Calculated properties

PBE0 run on Li2In2SiS6 in Cc finished: formation energy = -1.00 eV/atom
revPBE run on EuIr₂Si₂ in No. 139 finished: formation energy = -0.95 eV/atom
r²SCAN+D4 run on Ba(N₃)₂ in No. 11 finished: formation energy = -0.28 eV/atom [measured: formation enthalpy = -22 kJ/mol]
revPBE run on gamma-Si3N4 in Fd-3m finished: formation energy = -0.75 eV/atom [measured: formation enthalpy = -776 kJ/mol (powder, oxide melt drop solution calorimetry)]
SCAN run on AgAsSe₂ in No. 166 finished: formation energy = -0.09 eV/atom [measured: AgAsSe2 (phase not stated): formation enthalpy = -54.4 kJ/mol (298 K, EMF)]
PBE run on α-WCl₆ finished: formation energy = -0.92 eV/atom [measured: formation enthalpy = -602.5 kJ/mol, or -0.8921 eV/atom (298 K)]
r2SCAN run on half-Heusler YPtSb finished: formation energy = -1.36 eV/atom
r²SCAN+rVV10, corrected for spin-orbit coupling run on Li2WO3(TeO3) in P21/c finished: formation energy = -2.04 eV/atom
r2SCAN run on α-AgGaO2 in R-3m finished: formation energy = -1.41 eV/atom
PBE0 run on KSb in No. 14 finished: formation energy = -0.52 eV/atom [measured: formation enthalpy = -83 kJ/mol (298 K, thermochemical tables)]
HSE06, corrected for spin-orbit coupling run on romarchite (SnO) finished: formation energy = -1.20 eV/atom [measured: formation enthalpy = -68.4 kcal/mol (single crystal, 298 K)]
rev-vdW-DF2 run on GdSi in No. 62 finished: formation energy = -0.82 eV/atom
vdW-DF3-opt2 run on LiZnN in No. 216 finished: formation energy = -0.40 eV/atom [measured: formation enthalpy = -137 kJ/mol (powder, high-temperature oxide melt drop solution calorimetry)]
r²SCANh run on Hf₂InC MAX phase finished: formation energy = -0.85 eV/atom
HSEsol run on L10 PtHg finished: formation energy = -0.16 eV/atom
optB88-vdW run on L12 Cu3Au in Pm-3m finished: formation energy = -0.04 eV/atom [measured: formation enthalpy = -28.45 kJ/mol (quoted from Orr)]